First-principles data

evGW0 run on CdCl2 (P42/mnm) finished: computed band gap = 5.15 eV [measured: CdCl2 (phase not stated): band gap 6.7 eV (35 K, approximate, onset of interband transition above exciton peak, reflectance)]
a search for surface states (r2SCAN) run on BeSi4O9 (Ccc2) finished: computed part of the gap that surface states fill = 0.09 eV, computed reach of filled surface states into the gap = 0.00 eV, computed reach of empty surface states into the gap = 0.09 eV
DFT-r2SCAN run on Cs2HgRu(CN)6 (Fm-3m), (331) surface (remark: perhaps lowered by a distortion) finished: surface energy = 0.34 J/m2
r2SCAN+rVV10 run on CsC6 (R-3m) finished: magnetic moment = 0.00 μB/atom
DFT-r2SCAN run on Tc24TaGe4 (I-43m), spin-unpolarized finished: volume = 14.6 Å³/atom
r2SCAN0 run on Er6AuAl5O18 (P21), no spin finished: formation energy = -3.40 eV/atom
derived from HSE06, and from the study of self-trapping (r2SCAN, with the carrier's self-interaction removed), with any spin-orbit correction run on Ca3TeO6 (P21/c) finished: computed band gap, with any spin-orbit shift, less the depth of the self-trapped electron's level = 2.93 eV
DFT-r2SCAN run on Al2CS (Pmc21) finished: volume = 15.2 Å³/atom
r2SCAN+rVV10 run on BiInNb4 (P4mm) finished: density = 9.11 g/cm³, energy above competing phases = 143 meV/atom, cohesive energy = 5.33 eV/atom, states at Fermi level = 0.72 per eV per atom
DFT-r2SCAN run on LiNbO3-type ZnGeO3 (R3c) finished: density = 6.52 g/cm³, energy above competing phases = 81 meV/atom, cohesive energy = 4.47 eV/atom
DFT-r2SCAN run on Au2Ti2N (P-3m1) finished: density = 11.70 g/cm³, energy above competing phases = 76 meV/atom, cohesive energy = 5.19 eV/atom, states at Fermi level = 0.89 per eV per atom
DFT-r2SCAN run on Mg7ThB16 (P6/mmm) finished: magnetic moment = 0.00 μB/atom
DFT-r2SCAN run on NiGe (Cmcm) finished: volume = 13.0 Å³/atom [measured: NiGe (Pnma): volume 13.40 Å³/atom (diffraction)]
DFT-r2SCAN run on Al2CdS4 (Pnma) finished: static permittivity that screens a point charge = 11.7
r2SCAN+rVV10 run on Ba4CsSi5 (Cmcm) (remark: the magnetic order is undecided) finished: largest atomic moment = 0.06 μB, magnetisation = 0.02 T, size of the spin polarisation at Fermi level = 8 %
DD-RSH-CAM run on alpha-Mg2P2O7 finished: computed band gap = 9.97 eV
DFT-r2SCAN run on GaPt5Mn2 (Pbam) finished: bulk modulus = 206 GPa
DFT-r2SCAN run on Au2Re2NbTaTi2 (Pmma) finished: magnetic moment = 0.00 μB/atom
DFT-r2SCAN run on CoTi2Ta3O12 (Cmmm) finished: volume = 11.1 Å³/atom
DFT-r2SCAN run on (112) SnCdK2O4 surface (I-4) finished: surface energy = 0.68 J/m2
DFT-PBEsol run on WV3Te2 (C2/m) finished: computed band gap = 0.00 eV
r2SCAN+rVV10 run on (010) TlIn3O8H5F surface (Pmn2_1) finished: semilocal electron affinity = 5.18 eV, semilocal ionisation energy = 6.74 eV
DFT-r2SCAN run on TiNa2O3 (Cmc2_1) finished: shear modulus = 19 GPa, Young's modulus = 50 GPa
RPBE run on MnRhB2 (Amm2), (111) surface, slab: large finished: adsorption energy of O by RPBE = -0.33 eV
DFT-r2SCAN run on Ti2Nb2Re2HgBi (Cmcm) finished: magnetic moment = 0.00 μB/atom
DFT-r2SCAN run on Hf29MnN40 (Cm) finished: volume = 13.1 Å³/atom
DFT-r2SCAN run on (112) AlCoYLaO6 surface (P2_1), spin-unpolarized finished: surface energy = 1.60 J/m2
DFT-r2SCAN run on Ga2BeSiN4 (I-4) finished: density = 4.96 g/cm³, energy above competing phases = 28 meV/atom, cohesive energy = 5.16 eV/atom
r2SCAN+U run on FeK2Si3O9 (P-1) finished: volume = 12.9 Å³/atom
PBE0 run on Bi3Y7O10Cl10 (Pm) finished: formation energy = -2.67 eV/atom
DFT-r2SCAN run on Ag4AuGa3S8O32 (P-1) finished: volume = 12.8 Å³/atom
DFT-r2SCAN run on In4SbAs3 (Pmn21), (100) surface finished: surface energy = 0.46 J/m2